DFT results

At the BEEF-vdW level, the Cu2 Sn3(0001) surface (R-3c) (7.9 Å thick film) (remark: doubtful: it includes the strain energy of another functional's geometry) shows a γ_surf of 0.78 J/m2. According to HSE12s, Zn-site Ni (next to 4 Ag and 8 Zn) in Ag4 Zn5 (I4/mmm) (1 out of 15) has an electronic density of states near the Fermi level (within about 0.4 eV) of 0.249 states/eV per atom. According to r²SCAN+SOC, As4 Ga2 In3 Sb1 (Cm) (remark: doubtful: it includes the strain energy of another functional's geometry) has a formation energy of -0.36 eV atom⁻¹. According to r²SCAN-L, a neutral C-site vacancy in C1 Hf2 Zn1 (R-3m) (28 atoms per supercell) has an electronic density of states near the Fermi level (within about 0.4 eV) of 0.466 states/eV per atom. According to DFT (PBEsol), Bi2 O1 S2 (Ibam) has a lattice constant a of 6.837 Å, a b-axis lattice constant of 10.98 Å and a length of lattice vector c of 5.655 Å. At the DFT-LDA level, a neutral Si-site vacancy (site 4 of 6) in C1 Ge3 Si6 (Imm2) (50 atoms per supercell) (remark: doubtful: the average over energy may be far from the value at the Fermi level itself, and can even change the other way) shows an electronic density of states near the Fermi level (within about 0.4 eV) of 0.099 states/eV per atom. At the r2SCAN meta-GGA level, the C1 Mo2(010) surface (Pnnm) (10.4 Å thick film) shows a work function φ of 3.74 eV. When C1 Mo2 (phase not stated) is measured, the work function is 4.74 eV. At the WC level, a neutral Ag-site vacancy in Ag1 Rh2 Zn3 (Cmmm) (24 atoms per supercell) shows an electronic density of states near the Fermi level (within about 0.4 eV) of 0.280 states/eV per atom. According to PET-OMAD-S (machine-learned potential), neutral interstitial Te in Ba2 Bi2 O2 Te3 (C2/m) (pure-element reservoirs, 27-atom supercell) has a defect formation energy of 1.91 eV. According to PET-OMat-S (machine-learned potential), a neutral Mg-site vacancy in Cu5 Mg1 Sc4 (P4/mmm) (pure-element reservoirs, 40-atom supercell) has a defect formation energy of 1.80 eV. According to M05-2X, Al-site Cu in α-Al2O3 (R-3c) (1 out of 16) (remark: doubtful) has a calculated maximum bandgap in the neighbourhood of the Fermi energy of 6.637 eV. Experiment gives undoped Al2O3 (R-3c) a band gap of 9.0 eV. At the r²SCAN+SOC level, the Cu1 In4 Pt2(11-20) surface (R-3m) (4.3 Å thick film) (remark: doubtful: it includes the strain energy of another functional's geometry) shows a γ_surf of 0.96 J/m2. At the DFT (PBEsol) level, the Al1 Ni1 Pd1 Ti1(110) surface (F-43m) (6.4 Å thick film) (remark: doubtful) shows an electronic density of states near the Fermi level (within about 0.2 eV) of 0.622 states/eV per atom. According to HSE06 hybrid DFT, the (101) surface of Ti5Se4 (I4/m) (6.5 Å film) has a calculated band gap of 0.00 eV. According to HSE06 hybrid DFT, the Ba1 Ga1 Pd1(110) surface (P213) (9.6 Å thick film) has a calculated band gap of 0.00 eV. According to PET-MAD-S 1.6 (machine-learned potential), the Ba2 Pd1 Sr1(010) surface (Immm) (9.1 Å thick film) has a γ_surf of 0.39 J/m2. At the r2SCAN meta-GGA level, a neutral S-site vacancy in Ba2 F2 Fe2 O1 S2 (I4/mmm) (36 atoms per supercell) shows an electronic density of states near the Fermi level (within about 0.4 eV) of 0.098 states/eV per atom, a spin polarisation near the Fermi level of -98.36 %, a total magnetic moment per cell of 30 μ_B and a largest local magnetic moment (spin contribution) of 3.351 μ_B. At the DFT (PBEsol) level, the Ba1 Co1 O8 Te2(100) surface (C2/m) (8.4 Å thick film) shows an electron affinity (EA) of 5.01 eV. At the r2SCAN meta-GGA level, Se substituting for Sb in Ga4NP2Sb (Pmm2) (1 in 4) shows a ΔE_sub of -1.26 eV. At the HSE06 hybrid DFT level, a neutral In-on-As antisite (site 3 of 8) in In5Al3As8 (Pm) (32-atom cell, from the pure elements) (remark: doubtful: it includes the strain energy of another functional's geometry) shows a defect formation energy of 2.98 eV. According to DFT-LDA, Bi1 In1 Pd2 Sb1 (C2/m) (remark: doubtful: it includes the strain energy of another functional's geometry) has a formation energy of -0.35 eV atom⁻¹. At the r2SCAN meta-GGA level, W substituting for Nb in NbRh (P4/mmm) (25% W) shows an electronic density of states near the Fermi level (within about 0.4 eV) of 0.760 states/eV per atom. At the AM05 level, Nb2 Si6 W1 (C222) (remark: doubtful: it includes the strain energy of another functional's geometry) shows a formation energy of -0.62 eV atom⁻¹. According to DFT (PBEsol), neutral Ga on the B site in As5 B1 Ga4 (R3m) (pure-element reservoirs, 70-atom supercell) has a defect formation energy of -2.13 eV. According to HSE06 hybrid DFT, the C4 Cr1 Hf1 Ti2(010) surface (C2/m) (7.7 Å thick film) has a magnetization M of 0.17 μ_B/atom. According to PET-OMat-S (machine-learned potential), Ag substituting for In in Pd4In3 (R-3) (1 in 12) has a ΔE_sub of 0.54 eV. At the r²SCAN+SOC level, a neutral Ir-site vacancy in In5 Ir1 Zr1 (P4/mmm) (pure-element reservoirs, 28-atom supercell) shows a defect formation energy of 1.15 eV. According to r²SCAN+SOC, a neutral Au-on-Sb antisite in Au4In3Sb (I4/mmm) (32-atom cell, from the pure elements) (remark: doubtful: it includes the strain energy of another functional's geometry) has a defect formation energy of 0.58 eV. At the WC level, Al-site Hg in Al2 Ti1 (I4/mmm) (1 out of 18) shows an electronic density of states near the Fermi level (within about 0.4 eV) of 0.657 states/eV per atom. At the optB88-vdW level, a neutral Al-site vacancy (site 1 of 4) in Al4 As8 Ga1 In3 (Pm) (pure-element reservoirs, 32-atom supercell) (remark: doubtful: it includes the strain energy of another functional's geometry) shows a defect formation energy of 3.66 eV. At the optB88-vdW level, Zr-site Ta in Ga9 Y1 Zr2 (P4/mmm) (1 out of 4) shows an electronic density of states near the Fermi level (within about 0.4 eV) of 0.389 states/eV per atom. At the r2SCAN meta-GGA level, a (100) film of Ba1 Ni1 O5 Yb2 (~7 Å thick, outermost Ni replaced by Co) (remark: 4f levels left out) shows a calculated band gap of 0.42 eV.